According to DD-r2SCANH, PdO2F2 in P-1 has a calculated minimum direct band gap of 2.450 eV. According to PBE0+SOC, CsCuSe in Cmcm (+2.4% uniaxial strain along [100], other dimensions held) (remark: without LO-TO splitting) has a maximum zone-center phonon frequency (no LO-TO splitting) of 325 cm⁻¹. According to r2SCAN, HfGaAl in P-6m2 has an average DOS within approximately ±0.2 eV of the Fermi level of 0.376 states/eV per atom, a Fermi-surface average of v_F of 6.813 10⁵ m/s, a Drude ħω_p (rms average over x, y and z) of 5.329 eV, a Drude plasma frequency for light polarized in the basal plane of 4.291 eV, a c-axis unscreened plasma energy of 6.955 eV and a ρ × λ (directional average) of 12.58 10⁻¹⁶ Ω m². According to PBEsol, RbIn2TlSe4 in P-6m2 has an average volume per atom of 27 Å³ per atom. At the GAM level, Cu2ZnGeSeS2Te in Cm shows an E_form of -0.2 eV per atom. At the PBEsol level, Zr4PdZn in P4/mmm shows an average volume per atom of 19 Å³ per atom. At the r2SCAN level, ScAuO2 in R-3m (remark: without LO-TO splitting) shows a maximum zone-center phonon frequency (no LO-TO splitting) of 669 cm⁻¹. According to mBEEF, K2MoOBr5 in I4mm has a maximum local spin moment of 0.930 μB. At the MS1 level, KCd2InSe4 in I-42m (remark: doubtful: it relaxed to a cell whose proportions differ from the given one's by over 8%) shows an average volume per atom of 32 Å³ per atom. According to PET-OMat-S+D3(BJ) (machine-learned potential), BaSe3 (barium triselenide) in Cmcm (remark: without LO-TO splitting) has a maximum zone-center phonon frequency (no LO-TO splitting) of 264 cm⁻¹. According to PET-OMat-S (machine-learned potential), La2Au2SbP in P3m1 has an E_form of -0.9 eV per atom. According to r2SCAN, GaSb (gallium antimonide) in P4_2/mnm has an average volume per atom of 31 Å³ per atom. At the TM level, In4Al2AsSb5 in P3m1 shows an average volume per atom of 31 Å³ per atom. According to r2SCAN, PtAu5 in Cmmm (-1.2% biaxial strain in the (100) plane) has an average DOS within approximately ±0.2 eV of the Fermi level of 0.277 states/eV per atom, an elastic strain energy of 2.068 meV atom⁻¹ and a mean in-plane stress σ_∥ (positive = tensile) of -1.717 GPa. At the HSE06 level, CdZnAlIn3O8 in R3m shows a max. Γ phonon freq. (computed cell) of 689.6 cm⁻¹. At the HSE06 level, beta-molybdenum monoboride (+1.6% biaxial strain in the (001) plane) shows an average DOS within approximately ±0.2 eV of the Fermi level of 0.368 states/eV per atom, a Fermi-surface average of v_F of 7.145 10⁵ m/s, an elastic strain energy of 10.70 meV atom⁻¹ and a mean in-plane stress σ_∥ (positive = tensile) of 10.23 GPa. According to MACE-MPA-0 (machine-learned potential), CuZn2GaTe4 in I-42m (-1.6% biaxial strain in the (100) plane) has an average volume per atom of 29 Å³ per atom. In the lab, CuGaSe2 (I-42d) at ambient pressure shows a volume of 21.76 Å³/atom (293 K, diffraction). According to PET-OMAD-S (machine-learned potential), chalcopyrite copper gallium selenide (at 0.5 GPa) has an average volume per atom of 21 Å³ per atom. At the PET-OMat-S (machine-learned potential) level, MgMnCo2 in P4/mmm (-2.25% biaxial strain in the (001) plane) (remark: without LO-TO splitting) shows a maximum zone-center phonon frequency (no LO-TO splitting) of 303 cm⁻¹. At the r2SCAN level, SrHfO3 (strontium hafnate) in Cmcm (+1.5% biaxial strain in the (001) plane) (remark: without LO-TO splitting) shows a maximum zone-center phonon frequency (no LO-TO splitting) of 740 cm⁻¹. At the r2SCAN level, CdHgZn2Te4 in Amm2 shows an average volume per atom of 32 Å³ per atom. According to LDA, GaPbIO6 in P312 has a hole effective mass (harmonic mean over directions) of 0.643 mₑ. At the r2SCAN+D3(BJ) level, Sb2Sc2SeS3Te2 in Cm shows an electron effective mass m* of 0.81 mₑ. At the HSE06 level, Al2STe2 in Imm2 (on the lattice of Ga2STe2) shows a calculated band-gap energy of 3.3 eV. According to LDA, MgZnTe2 in P-4m2 (+1.2% uniaxial strain along [001]) has an average volume per atom of 30 Å³ per atom. According to revTPSS, ZrTiAu in Imma has an average DOS within approximately ±0.2 eV of the Fermi level of 1.333 states/eV per atom. At the OFR2 level, CdAl2GeSbAs3 in Cm shows an E_form of -0.2 eV per atom. According to PBEsol, Mg2CdZn3S6 in P3m1 has a stiffness matrix element C13 of 45.17 GPa, a stiffness matrix element C33 of 120.9 GPa, a stiffness matrix element C44 of 17.81 GPa, an isotropic Poisson ratio (VRH) of 0.347, a polycrystalline longitudinal sound velocity of 5.203 km s⁻¹ and a speed of sound (shear waves, polycrystal) of 2.521 km s⁻¹. According to PBEsol, Cd4SSe3 in Pmn2_1 has an E_form of -0.6 eV per atom. According to PET-MAD-S 1.6 (machine-learned potential), CMo2 in P-3m1 has an average volume per atom of 13 Å³ per atom. According to LDA, BaPdO3 in P6_3mc has a mean electronic dielectric constant ε_∞ of 5.676 and a mean long-wavelength refractive index of 2.382. According to r2SCAN, NbInSn in Cmcm has a crystallographic density D_x of 8.690 g/cm3, a mean nearest-neighbour (NN) spacing of 2.880 Å, a lattice parameter along the a axis of 3.989 Å, a unit-cell parameter b of 15.27 Å, a c-axis length of 4.096 Å and a mean bond length between the Nb site and its 12 nearest neighbours of 3.134 Å.